formula; space group; system; theory; result; measured
Ca2 Cl3 Cs2 F1 H2; Cmcm; -; PBEsol; volume 24.8 Å³/atom; -
O3 Pb1 Zr1; R-3; -; PBEsol; volume 16.5 Å³/atom; O3 Pb1 Zr1 (Pbam): volume = 14.25 Å³/atom (300 K, diffraction)
Au2 Mn1; C2/m; on the lattice of MnPd2; r²SCAN; "mean distance to the nearest neighbour 2.693 Å; mean distance from the Au site to its 12 nearest neighbours 2.770 Å"; -
SrPbH2O2ClBr; P3m1; +0.8% uniaxial strain along [11-20]; GLLB-SC; mean electron mass 0.61 m_e; -